Calculated properties

compound & symmetry & case & functional & result & experiment \\
\hline
Hg4MgSeTe4 & I-4 & - & SevenNet-l3i5 (machine-learned potential) & formation energy from the elements -0.31 eV atom⁻¹ & - \\
Ca3GeO & Pm-3m & lattice parameters set to Ca3PbO values & PET-MAD-S 1.6 (machine-learned potential) & lowest optical phonon frequency at Γ (imaginary shown as negative) 94.71 1/cm & - \\
Ba2O6SnZr & P4/mmm & - & DFT-PBE & formation energy from the elements -2.71 eV atom⁻¹ & - \\
AsGaInP & R3m & - & DFT-PBEsol & lowest optical phonon frequency at Γ (imaginary shown as negative) 54.16 1/cm & - \\
K4P2Zn & R-3m & under +1.5% shear between [0001] and [1-100] & DFT-PBE & E_strained − E_unstrained 0.126 meV per atom; σ_shear 0.076 GPa & - \\
brookite titanium dioxide & - & +1% biaxial strain in (001), no Poisson relaxation & LAK & hole effective mass (harmonic mean over directions) 1.536 m0 & unstrained TiO2 (anatase, I41/amd): hole mass = 0.8 m_e (298 K) \\
As4GaIn3 & Pmm2 & (001) biaxial strain, ε = +1% & DFT-PBEsol & average volume per atom 27.0 Å³/atom & - \\
AlCr4CuS8 & F-43m & - & DFT-PBEsol & lattice parameter along the a axis 9.817 Å; density ρ 3.896 g cm⁻³; average nearest-neighbor distance ⟨dNN⟩ 2.290 Å; shortest Al nearest-neighbour distance 2.274 Å; longest Al–neighbour distance in the first coordination sphere 2.274 Å & a = 9.903 Å (cubic breathing pyrochlore (A-site ordered spinel), 25 K, powder XRD) \\
cubic gallium nitride & - & - & DFT-PBEsol & orientationally averaged electronic relative permittivity εr,∞ 6.026; n∞ (orientational average) 2.455; Δn (ne − no) 0.000 & electronic permittivity = 5.35 (zinc blende, single crystal, 300 K), refractive index = 2.5 (zincblende, at 413 nm) \\
Hg3InNa8Pb4 & P-6m2 & - & DFT (LDA) & density of states within about 0.4 eV of the Fermi energy 0.244 states/eV per atom & - \\
Mn2SeTe & P2/m & +3% [001] uniaxial strain & DFT-HSE06 & net magnetization 0.00 μ_B/atom & - \\
CuP3Pb4 & P-6m2 & at p = 1 GPa & revTPSS & density of states within about 0.2 eV of the Fermi energy 0.561 states/eV per atom & - \\